{"formula": "Ta4AlC3", "sg": "P6_3/mmc, No. 194", "xc": "PBE+D3", "bulk modulus K [GPa]": 250, "experiment": "bulk modulus = 261 GPa (powder, anvil cell compression)"}
{"formula": "LaPO4", "sg": "P2_1/c, No. 14", "xc": "DFT-r2SCAN", "high-frequency dielectric constant": 3.35}
{"formula": "RbOs2O6", "sg": "Fd-3m, No. 227", "xc": "RPBE", "unit cell dimension a [angstrom]": 10.283, "experiment": "a = 10.108 Å (2 K, diffraction)"}
{"formula": "Heusler Ni2TiIn", "xc": "optB86b-vdW", "magnetic moment [μB/atom]": 0.00}